Calculated properties

r2SCAN+rVV10 run on cubic cadmium(II) telluride [Pm3̄n] finished: magnetic moment per atom = 0.00 μB/atom
DFT-r2SCAN run on trigonal Cs₂Ta₄O₁₁ [P3̄m1] finished: magnetic moment per atom = 0.00 μB/atom
DFT-r2SCAN run on orthorhombic LaCoAl₄ [Pmma] finished: magnetic moment per atom = 0.00 μB/atom
DFT-r2SCAN run on cubic LiGd₂Os [Fm3̄m] finished: magnetic moment per atom = 3.67 μB/atom
DFT-PBE run on cubic Laves phase GdNi₂ finished: magnetic moment per atom = 0.00 μB/atom; vs experiment: saturation moment per atom = 2.307 μB (magnetization)
DFT-PBE run on trigonal elemental iodine [P3₁21] finished: magnetic moment per atom = 0.00 μB/atom
r2SCAN+U+rVV10 run on rhombohedral K₂Mn₃Br₈ [R3̄m] (remark: the magnetic order is undecided) finished: magnetic moment per atom = 1.15 μB/atom
r2SCAN+U run on CuCrO4 [C2/c] finished: magnetic moment per atom = 0.00 μB/atom
DFT-HSE06 run on monoclinic ordered Na₀.₂Li₀.₈F [C2/m] finished: magnetic moment per atom = 0.00 μB/atom
DFT-r2SCAN run on tetragonal Sc₂FeIr₅B₂ [P4/mbm] finished: magnetic moment per atom = 0.46 μB/atom
DFT-r2SCAN run on rhombohedral perovskite mercury titanate [R3c] finished: magnetic moment per atom = 0.00 μB/atom
HSEsol run on tetragonal LiTl₂AgTe₄ [I4̄2m] finished: magnetic moment per atom = 0.00 μB/atom
DFT-PBE run on orthorhombic FeCo₃P₄ [Pmc2₁] finished: magnetic moment per atom = 0.00 μB/atom
DFT-r2SCAN run on Y2NiIr6 [R-3m] finished: magnetic moment per atom = 0.00 μB/atom
DFT-r2SCAN run on cubic Nb₂ReRu₃Ge₂ [Pn3̄m] finished: magnetic moment per atom = 0.08 μB/atom
r2SCAN+D4 run on CuF2 [Pbcn] finished: magnetic moment per atom = 0.00 μB/atom